At the PBEsol level, Al2InAs2Sb [Imm2] shows a volume of 26.4 Å³/atom.

At the PBE level, LaTiTaO6 [P312] shows a volume of 13.8 Å³/atom.

At the SevenNet-0 (machine-learned potential) level, TiSc2SiO7 [Cm] shows a volume of 12.6 Å³/atom.

According to PBEsol, PdS2 [Pbca] has a volume of 18.7 Å³/atom. In the lab, it shows a volume of 18.99 Å³/atom (diffraction).

At the PET-MAD-S 1.6 (machine-learned potential) level, Lu2Sc2AsP3 [I4/mmm] shows a volume of 20.3 Å³/atom.

According to PBE, CrSi [P63/mmc] has a volume of 17.4 Å³/atom. Experiment gives CrSi (P213) a volume of 12.33 Å³/atom (diffraction).

At the PBE level, NiCoTi2Si2 [Pmn21] shows a volume of 13.1 Å³/atom.

According to PBEsol, C40 TaGe2 has a volume of 15.8 Å³/atom. As measured, it has a volume of 15.79 Å³/atom (diffraction).

At the PET-OMat-S (machine-learned potential) level, GeCSi6 [Pm] shows a volume of 17.9 Å³/atom.

At the PET-OMat-S+D3(BJ) (machine-learned potential) level, ordered CdS0.25Te0.5Se0.25 [Pmm2] shows a volume of 30.6 Å³/atom.

At the PBEsol level, CrTiN2 [P4/mmm] shows a volume of 8.9 Å³/atom.

According to MACE-MPA-0 (machine-learned potential), GaInO3 [R-3] has a volume of 11.5 Å³/atom. In the lab, GaInO3 (P63/mmc) shows a volume of 11.42 Å³/atom (diffraction).

At the PET-MAD-S 1.6 (machine-learned potential) level, CdHgSeTe [P3m1] shows a volume of 32.3 Å³/atom.

At the PBE level, Ni3FeB2 [Fmm2] shows a volume of 8.9 Å³/atom.

According to PET-OMAD-S (machine-learned potential), ordered CdS0.2Te0.8 [Cm] has a volume of 32.2 Å³/atom.

At the MACE-MPA-0+D3(BJ) (machine-learned potential) level, Al2BPAs2 [I-4m2] shows a volume of 18.9 Å³/atom.

According to PBEsol, SnGeSb2Te5 [Cm] has a volume of 31.1 Å³/atom.

According to r²SCAN, ordered Na0.75Li0.25TaO3 [R32] has a volume of 11.6 Å³/atom.

At the MACE-MPA-0 (machine-learned potential) level, TiW3Si2C6 [P31m] shows a volume of 11.9 Å³/atom.

At the PET-OMAD-S (machine-learned potential) level, hexagonal MoP shows a volume of 14.1 Å³/atom. Experimentally, it has a volume of 14.35 Å³/atom (diffraction).

At the MACE-MPA-0+D3(BJ) (machine-learned potential) level, SnGe2O6 [C2] shows a volume of 14.8 Å³/atom.

According to PW91, HgPtPdTe3 [C2/m] has a volume of 25.6 Å³/atom.

According to rigid-ion Morse (force field), ordered Sr0.5Ca0.5O [P-6m2] has a volume of 15.3 Å³/atom.

At the r²SCAN level, Li2SiO3 [Cmc21] shows a volume of 9.8 Å³/atom. In experiments on it, the volume is 9.84 Å³/atom (diffraction).